{"compound": "monoclinic KYbSiS4", "space_group": "P21", "method": "HSEsol", "spin magnetic moment of Yb [Bohr magnetons]": 0.96}
{"compound": "cubic YbAs", "space_group": "Fm-3m", "method": "r²SCAN+D3", "spin magnetic moment of Yb [Bohr magnetons]": 0.48, "measured": "ordered moment 0.85 μB (for Yb)"}
{"compound": "rhombohedral YbFe2O4", "space_group": "R-3m", "method": "B3LYP", "spin magnetic moment of Yb [Bohr magnetons]": 0.97, "spin magnetic moment of Fe [Bohr magnetons]": 3.67, "spin magnetic moment of O [Bohr magnetons]": 0.17}
{"compound": "xenotime YbPO4", "method": "RPBE", "spin magnetic moment of Yb [Bohr magnetons]": 0.78}
{"compound": "monoclinic LiYbW2O8", "space_group": "P2/c", "method": "GGA-PBE", "spin magnetic moment of Yb [Bohr magnetons]": 0.81}